With GFN1-xTB (tight binding), we obtain for hcp Rh (space group P63/mmc) an average volume per atom of 14.4 Å3/atom. As measured, Rh (Fm-3m) has a volume of 13.75 Å³/atom (diffraction).